At the DFT (r2SCAN) level, Ge3Si6C in R3m shows an average DOS within approximately ±0.2 eV of the Fermi level of 0.046 states/eV per atom.

At the DFT (PBEsol) level, D022 vanadium trialuminide shows a R(589 nm) of 54.29 %, a n at 589 nm of 5.063, an extinction coefficient κ (λ = 589 nm) of 2.747, a n at 193 nm of 0.813 and an extinction coefficient κ (λ = 193 nm) of 3.066.

At the MACE-MPA-0 (machine-learned potential) level, TiTa7 in P4/mmm shows a volume of 18.1 A^3/atom.

According to MACE-MPA-0 (machine-learned potential), Co5FeTi6 in Immm has a Hill-averaged shear modulus G_H of 48.78 GPa, an E_Hill of 132.9 GPa, a Poisson's ratio ν_H in the Hill approximation of 0.363, a polycrystalline longitudinal elastic wave velocity v_l of 5.825 km s⁻¹, a S-wave velocity of the polycrystalline material of 2.704 km s⁻¹ and a Debye temperature from elastic constants of 383.4 K.

At the DFT (r2SCAN) level, half-Heusler ErPtSb shows a magnetic moment per atom of 0.98 μB/atom.

At the optB88-vdW level, GeHf2Si2W in Cmmm (remark: doubtful: it includes the strain energy of another functional's geometry) shows a formation energy of -0.16 eV atom⁻¹.

According to MACE-MPA-0 (machine-learned potential), BiGd4N4Sb in P4/mmm (remark: doubtful: it relaxed to a cell whose proportions differ from the given one's by over 8%; without LO-TO splitting) has a top zone-centre optical mode of 498 1/cm.

According to hybrid DFT (HSE06), BaHfP2 in R-3m has a single-crystal elastic constant C33 of 159.1 GPa, a single-crystal elastic constant C44 of 62.36 GPa, a Poisson's ratio ν_H in the Hill approximation of 0.235, a polycrystalline longitudinal elastic wave velocity v_l of 4.731 km s⁻¹, a S-wave velocity of the polycrystalline material of 2.785 km s⁻¹ and a Debye temperature from elastic constants of 316.5 K.

According to DFT-LDA, ZrSe2 in R-3m has a calculated VBM–CBM gap of 0.21 eV. Measurements on ZrSe2 (1T, P-3m1) find a band gap of 1.1 eV.

According to DFT (PBEsol), Bi2KO6Ru in R3 (biaxially strained by -1.2% in the (0001) plane) has a magnetic moment per atom of 0.11 μB/atom.

At the HSE06+D3 level, fcc xenon in Fm-3m shows an electron band mass of 0.45 m_0.

According to rev-vdW-DF2, La5OsSe4 in I4/m (remark: doubtful: it includes the strain energy of another functional's geometry) has a formation energy of -1.56 eV atom⁻¹.

According to MACE-MPA-0 (machine-learned potential), GdF3 in P63/mmc has a volume of 12.4 A^3/atom.

At the PET-OMat-S (machine-learned potential) level, In5AlNAs5 in Cm shows a formation energy of -0.18 eV atom⁻¹.

At the PBEsol+U level, ordered Sr0.5Ca0.5Ni2F6 in C2/m (biaxially strained by +2% in the (001) plane) shows a largest on-site spin moment of 1.799 Bohr magnetons.

At the HISS level, Fe5Mn4Si3 in Imm2 shows an average DOS within approximately ±0.4 eV of the Fermi level of 0.286 states/eV per atom, a spin polarization P close to the Fermi level of -26.84 % and a largest on-site spin moment of 4.094 Bohr magnetons.

At the rev-vdW-DF2 level, Sb2SrZn2 in P-3m1 ([1-100] axis strained by +2.4%, remaining dimensions unchanged) shows an average DOS within approximately ±0.2 eV of the Fermi level of 0.055 states/eV per atom.

According to SevenNet-l3i5 (machine-learned potential), SnSiO3 in Cmcm has a formation energy of -1.88 eV atom⁻¹.

According to DFT (r2SCAN), Ir3NiSi2 in P-4m2 has an average DOS within approximately ±0.4 eV of the Fermi level of 0.569 states/eV per atom.

At the hybrid DFT (HSE06) level, Br4Cs2F2Pb in I4/mmm (fixed Cs2PbF2Cl4 cell) shows an average nearest-neighbor distance of 2.698 angstrom and a mean first-shell distance at the Br site of 2.647 angstrom.

According to DFT (r2SCAN), AlCo2Ta in Fm-3m (+2% biaxial strain in (110), no Poisson relaxation) has an average DOS within approximately ±0.2 eV of the Fermi level of 0.205 states/eV per atom, a Fermi-surface average of v_F of 4.870 10⁵ m/s, a spin polarization P close to the Fermi level of 99.99 % and a largest on-site spin moment of 1.184 Bohr magnetons. Measurements on unstrained AlCo2Ta (Fm-3m) find an ordered moment of 0.75 μB (for Co).

At the DFT-LDA level, CdHgSSe in P3m1 shows a formation energy of -0.38 eV atom⁻¹.

At the DFT (PBEsol) level, H8NC3Cl in P2_1/c shows a volume of 9.4 A^3/atom. In the lab, H8NC3Cl (P21/c) shows a volume of 9.42 Å³/atom (296 K, diffraction).

According to HSE06+D3, Al2MgO6Sn in P-3m1 has a calculated lowest direct bandgap of 1.652 eV and a median of the energy distribution of optical transitions of 12.74 eV.

According to DFT (PBEsol), ordered LaTa0.5Nb0.5O4 in C2 (biaxially strained by -1.5% in the (100) plane) has a volume of 13.3 A^3/atom.

According to MVS, Al2CoFeIr2Ti2 in P-4m2 (remark: doubtful) has a magnetic moment per atom of 0.03 μB/atom.

According to rVV10, CH3N3O2Se in P-1 (fixed CH3N3O2S cell) has an electron band mass of 2.78 m_0.

According to PET-OMAD-S (machine-learned potential), ordered Zr1.5Ti1.5CN2 in Pmm2 has a minimum optical phonon frequency ω_min at the Γ point (imaginary modes negative) of 131.7 1/cm.

At the DFT (r2SCAN) level, CCr2PtW in P4/mmm shows a volume of 12.7 A^3/atom.

According to DFT (r2SCAN), NZn2 in P4_2/mnm (remark: doubtful: two programs disagree under PBEsol) has a n at 589 nm of 1.872, an extinction coefficient κ (λ = 589 nm) of 0.892 and an extinction coefficient κ (λ = 193 nm) of 1.702.

According to MACE-MPA-0 (machine-learned potential), Ba3NaO9Ta2 in P-3m1 has a volume of 15.1 A^3/atom.

According to DFT (PBEsol), CMn6N2 in P-31m (10 GPa) has a volume of 9.0 A^3/atom.